Computed values

hexagonal ordered W₀.₅Mo₀.₅SSe (space group P-6m2), -3% biaxial strain in the (0001) plane by PBE+D3(BJ) → calculated band gap 0.73 eV [observed: W0.5Mo0.5SSe (alloy, P63/mmc): optical gap 1.74 eV (nanostructure, UV-Vis absorbance)]
orthorhombic Cs₂TeSe₂ (space group Cmc2₁), +1.6% uniaxial strain along [010] by r2SCAN0 → calculated band gap 2.38 eV
ReO3-type tungstia by GW (G0W0 from PBE) → calculated band gap 1.05 eV [observed: WO3 (P21/c): band gap 2.75 eV (crystalline)]
half-Heusler TiPtGe by HSE → calculated band gap 1.65 eV